Computed values

Task: estimate the DD-PBE0 result for Ca3 Ge1 O5 (space group P-43m).
Answer: theoretical band gap 5.22 eV

Task: estimate the HSE12s result for TaNi2In (space group Fm-3m).
Answer: volume 14.2 Å³/atom

Task: estimate the DFT (r2SCAN) result for hexagonal rhodium monoboride (remark: without LO-TO splitting).
Answer: top optical phonon 566 cm-1

Task: estimate the HISS result for In2 Ta1 Ti3 (space group P4/mmm).
Answer: density of states within about 0.2 eV of the Fermi level 0.334 states/eV per atom

Task: estimate the r²SCAN+D3(BJ) result for HfTi2Ga3 (space group P-3m1).
Answer: energy of formation -0.35 eV/atom

Q: What does hybrid DFT (HSE06) give for In2 Mn1 S2 Se2 (space group P1)?
A: The largest spin moment on one atom is 4.485 μB.

Task: estimate the TM result for Al1 Ga1 N3 Sc1 (space group P3m1).
Answer: energy of formation -1.11 eV/atom

Task: estimate the DFT (PBEsol) result for Cu1 Pt1 Rh2 (space group I4/mmm).
Answer: bulk modulus 261 GPa

Q: What does DFT (LDA) give for wolframite-type gallium tantalate ((001)-plane biaxial strain: +1.2%)?
A: The theoretical band gap is 3.42 eV.
In the lab, unstrained GaTaO4 (P2/c) shows a band gap of 4.61 eV (powder, diffuse reflectance).

Q: What does mBEEF give for Ca1 O6 Si1 Te1 (space group P-6c2)?
A: The hole mass (harmonic mean over directions) is 3.106 m_e.

Task: estimate the DFT (PBEsol) result for potassium hexafluorotantalate (space group P4_2/mcm) (with the lattice vectors of AgTaF6).
Answer: lowest optical phonon at the zone centre (negative if imaginary) -65.52 cm⁻¹, mean electronic relative permittivity 2.220, long-wavelength refractive index (mean over directions) 1.490 and birefringence (extraordinary less ordinary index) 0.009

Q: What does AM05 give for Cu1 Ge1 Ni1 (space group Amm2)?
A: The volume is 13.8 Å³/atom.